Simulation summary

| formula | symmetry | case | method | result | observed |
|---|---|---|---|---|---|
| N$_{8}$PbSi$_{5}$ | R$\bar{3}$m | - | MACE-MPA-0 (machine-learned potential) | formation energy -0.4 eV per atom | - |
| CoNi$_{2}$Ru$_{2}$Si$_{10}$ | R3m | - | MACE-MPA-0 (machine-learned potential) | lowest zone-center optical phonon frequency (negative if imaginary) 44.84 cm-1 | - |
| As$_{2}$CaGa$_{2}$ | R$\bar{3}$m | ε_[11$\bar{2}$0] = +2%, uniaxial | PBE+D3(BJ) | mean atomic volume 23 Å³/atom | - |
| calcite (calcium carbonate) | - | - | DFT (PBEsol) | ε(0) 9 | static permittivity 8 (calcite) |
| δ-Ga$_{3}$Ni$_{5}$ | - | ε_[100] = +2%, uniaxial | PET-OMat-S (machine-learned potential) | strain energy per atom 1.349 meV per atom; uniaxial stress (tension positive) 1.888 GPa | - |
| BCo$_{6}$Ge$_{6}$V$_{4}$ | P$\bar{3}$1m | - | DFT (PBE) | magnetic moment per atom 0.2 μ_B/atom | - |
| WSe3 | P4/ncc | - | DFT (PBEsol) | reciprocal of the direction-averaged inverse hole effective mass 0.726 mₑ | - |
| L12 CoPd$_{3}$ | - | same cell size and shape as Pd$_{3}$Ir | SevenNet-l3i5 (machine-learned potential) | polycrystalline longitudinal elastic wave velocity v$_{l}$ 4.781 km/s; polycrystalline transverse sound velocity 2.349 km/s; θ$_{D}$ from elastic constants 317.0 K | - |
| SiO$_{2}$ (silica) | P6$_{2}$22 | - | vdW-DF2 | lowest zone-center optical phonon frequency (negative if imaginary) -68.05 cm-1 | - |
| TlBiSe$_{2}$ (thallium bismuth selenide) | R$\bar{3}$m | - | r2SCAN meta-GGA | mean atomic volume 30 Å³/atom | - |
| simple cubic antimony | - | - | DFT-LDA | mean atomic volume 28 Å³/atom | volume 31.55 Å³/atom (diffraction) |
| γ′-Ni$_{3}$Ti | - | - | r2SCAN meta-GGA | single-crystal elastic constant C44 129.7 GPa; VRH Poisson's ratio 0.285; polycrystalline longitudinal elastic wave velocity v$_{l}$ 6.577 km/s; polycrystalline transverse sound velocity 3.605 km/s; θ$_{D}$ from elastic constants 531.2 K | - |